{"formula": "Sn2SSe", "sg": "P21/m", "case": "sheet, 2 layers", "xc": "rev-vdW-DF2", "calculated minimum vertical band gap [eV]": 1.018}
{"formula": "SrCu₂O₂", "sg": "I4₁/amd", "xc": "PBE+D3", "calculated widest band gap in the vicinity of the Fermi level [eV]": 1.716, "calculated energy separation between the highest filled and lowest empty states [eV]": 1.716, "observed": "band gap 3.3 eV"}
{"formula": "gallium(III) arsenide (GaAs)", "case": "(110) slab, slab thickness = 10.0 Å", "xc": "r2SCAN meta-GGA", "nearest-neighbor distance averaged over all atoms [Å]": 2.438, "slab thickness between the outermost nuclei [Å]": 8.478, "shortest interatomic distance d_min [Å]": 2.419}
{"formula": "CaSeO4", "sg": "I41/a", "case": "neutral Se vacancy, 24-atom cell", "xc": "r2SCAN meta-GGA", "avg. 1NN radial relaxation around the defect (+ outward, − inward) [Å]": -0.330, "max. displacement of host atoms [Å]": 1.250}
{"formula": "ordered Mg₀.₄Cd₀.₂Zn₀.₄O", "sg": "Cm", "case": "neutral hydrogen interstitial (Hᵢ), 30-atom supercell", "xc": "r2SCAN meta-GGA", "max. displacement of host atoms [Å]": 0.417}
{"formula": "CoPt₂Ni", "sg": "Pmmm", "xc": "DFT (PBE)", "enthalpy of formation [eV/atom]": -0.1}
{"formula": "NaCl-type aluminum arsenide", "case": "(110) slab, slab thickness = 13.0 Å", "xc": "rVV10", "electronic DOS g(EF) [states/eV per atom]": 0.294}
{"formula": "Ga₂NP", "sg": "R3m", "case": "neutral hydrogen interstitial (Hᵢ), 28-atom host supercell, chemical potentials taken from the elemental phases", "xc": "MS2", "remark": "doubtful: it includes the strain energy of another functional's geometry", "E_f [eV]": 0.0}
{"formula": "RbKS₃", "sg": "Cmc2₁", "case": "(100) slab, slab thickness = 14.7 Å", "xc": "SCAN", "remark": "doubtful: it includes the strain energy of another functional's geometry", "surface energy [J/m^2]": 0.3}
{"formula": "BaAgAs", "sg": "P6₃/mmc", "xc": "r2SCAN meta-GGA", "lattice parameter a [Å]": 4.626, "cell parameter along the c axis [Å]": 9.002, "observed": "a = 4.613 Å (X-ray diffraction)"}
{"formula": "ordered Hg₀.₂Mg₀.₈Te", "sg": "I-4", "xc": "DFT (PBEsol)", "calculated minimum vertical band gap [eV]": 1.635}
{"formula": "K₂Na₂OI₂", "sg": "I4/mmm", "xc": "DFT (PBEsol)", "remark": "doubtful: it relaxed to a cell whose proportions differ from the given one's by over 8%", "volume [Å³/atom]": 30}
{"formula": "zinc telluride (ZnTe)", "xc": "rev-vdW-DF2", "calculated minimum vertical band gap [eV]": 0.939, "observed": "band gap 2.26 eV (cubic, 300 K)"}
{"formula": "zinc germanium nitride (ZnGeN₂)", "sg": "R3m", "case": "neutral native nitrogen interstitial (Nᵢ), 28-atom supercell", "xc": "DFT (PBEsol)", "max. displacement of host atoms [Å]": 0.642}
{"formula": "half-Heusler TiPtGe", "sg": "F-43m", "case": "(110) slab, slab thickness = 6.2 Å", "xc": "DFT-LDA", "work function Φ [eV]": 4.6}
{"formula": "calcium fluoride (CaF₂)", "sg": "Pmc2₁", "xc": "PET-MAD-S 1.6 (machine-learned potential)", "enthalpy of formation [eV/atom]": -4.1, "observed": "CaF2 (fluorite, Fm-3m): formation enthalpy -1219.6 kJ/mol (298.15 K)"}
{"formula": "ordered Cd₀.₂₅Mg₀.₂₅Zn₀.₅Te", "sg": "Pm", "xc": "DFT-LDA", "enthalpy of formation [eV/atom]": -0.5}
{"formula": "TaNb₃P₃N", "sg": "Pm", "xc": "PET-OMat-S (machine-learned potential)", "Hill-averaged shear modulus GH [GPa]": 116.9, "aggregate Young's modulus Y (VRH) [GPa]": 295.1, "highest phonon frequency at q = 0 for the cell used in the calculation [cm⁻¹]": 442.1, "alloy formation enthalpy from the Pmm2 parent compounds TaNb₃N₄ and TaNb₃P₄ [meV/atom]": 165, "νH": 0.263, "longitudinal sound speed in the polycrystalline material [km s⁻¹]": 6.784}
{"formula": "ordered ScIn₀.₅Al₀.₅O₃", "sg": "R3", "case": "neutral vacancy on the scandium sublattice (V_Sc) (site 2 of 2), 40-atom supercell", "xc": "BLYP", "total magnetization of the cell [Bohr magnetons]": 3, "largest atomic spin magnetic moment [Bohr magnetons]": 0.530}
{"formula": "ordered SrHf₀.₅Ti₀.₅O₃", "sg": "I4/m", "case": "(100) slab, slab thickness = 11.3 Å", "xc": "DFT (PBE)", "ionization potential [eV]": 6.1}
{"formula": "NaNCO", "sg": "R3m", "case": "(11-20) slab, slab thickness = 5.2 Å", "xc": "r2SCAN meta-GGA", "nearest-neighbor distance averaged over all atoms [Å]": 1.473, "slab thickness between the outermost nuclei [Å]": 3.635, "shortest interatomic distance d_min [Å]": 1.185}
{"formula": "lithium tetrafluoroaluminate (LiAlF₄)", "sg": "P-43m", "case": "(110) slab, slab thickness = 5.9 Å", "xc": "HSE06@PBE", "calculated minimum vertical band gap [eV]": 9.158}
{"formula": "ordered Ta₀.₅Nb₀.₅As₀.₅P₀.₅", "sg": "Cm", "xc": "DFT (PBEsol)", "enthalpy of formation [eV/atom]": -0.9}
{"formula": "TiSn₃S₄Te₄", "sg": "C2/m", "xc": "DFT-LDA", "remark": "doubtful: it includes the strain energy of another functional's geometry", "enthalpy of formation [eV/atom]": -0.4}
{"formula": "Cs₂AgVO₄", "sg": "Cmc2₁", "xc": "DFT (PBE)", "remark": "doubtful: it includes the strain energy of another functional's geometry", "enthalpy of formation [eV/atom]": -1.8}
{"formula": "ordered W₀.₃₇₅Mo₀.₆₂₅N", "sg": "Cm", "case": "manganese on the tungsten site (Mn_W) (site 1 of 3), substituted fraction x = 1/6", "xc": "r2SCAN meta-GGA", "remark": "doubtful", "density of states N(E) averaged over approximately EF ± 0.4 eV [states/eV per atom]": 0.384}
{"formula": "ordered Mg₀.₂₅Zn₀.₂₅Cd₀.₅O", "sg": "Cmc2₁", "xc": "r2SCAN+rVV10", "calculated band gap [eV]": 1.0}
{"formula": "CuP2", "sg": "P21/c", "case": "neutral P vacancy (5-fold site), 24-atom cell", "xc": "DFT (PBEsol)", "avg. 1NN radial relaxation around the defect (+ outward, − inward) [Å]": -0.079, "max. displacement of host atoms [Å]": 1.110}
{"formula": "sillimanite (Al₂SiO₅)", "case": "neutral vacancy on the silicon sublattice (V_Si), 32-atom supercell", "xc": "DFT (PBE)", "total magnetization of the cell [Bohr magnetons]": 4, "largest atomic spin magnetic moment [Bohr magnetons]": 0.884}
{"formula": "TaMo₃S₈", "case": "nanosheet", "xc": "DFT-LDA", "remark": "doubtful", "density of states N(E) averaged over approximately EF ± 0.4 eV [states/eV per atom]": 0.296}
{"formula": "Nb₃NiZn", "sg": "I4mm", "case": "(110) slab, slab thickness = 4.7 Å", "xc": "DFT (PBE)", "nearest-neighbor distance averaged over all atoms [Å]": 2.557, "slab thickness between the outermost nuclei [Å]": 2.821, "shortest interatomic distance d_min [Å]": 2.461}
{"formula": "ilmenite-type MgGeO3", "sg": "R-3", "case": "(10-11) surface, 8.2 Å film", "xc": "DFT (PBE)", "surface energy [J/m^2]": 1.6}